Simulation summary

Ba2O6ScTa (space group Amm2)
functional: RS-DDH
calculated energy band gap: 3.33 eV
measured: Ba2O6ScTa (Fm-3m): band gap 4.66 eV (powder, diffuse reflectance)

BrClH2K4 (space group P2/m)
functional: HSE
calculated energy band gap: 4.63 eV

AsBa2Cs2Sb (space group P4mm)
functional: HSE12
calculated energy band gap: 1.66 eV

AlAs2Ga3P2 (space group P3m1)
functional: PBEsol+D3
calculated energy band gap: 1.05 eV

As2Ca2Sr (space group P-3m1)
functional: HSE
calculated energy band gap: 2.20 eV

Ba2O3Sr (space group Immm), uniaxial strain ∥ [010]: +1.5%
functional: HSE
calculated energy band gap: 3.68 eV

skippenite (Bi2Se2Te), under +1.2% shear between [1-100] and [11-20]
functional: DD-r²SCANH
calculated energy band gap: 1.20 eV
measured: unstrained Bi2Se2Te (alloy, R-3m): band gap 0.25 eV (ARPES at 10-80 K)

SrFI (space group P4/nmm)
functional: revM11
calculated energy band gap: 10.06 eV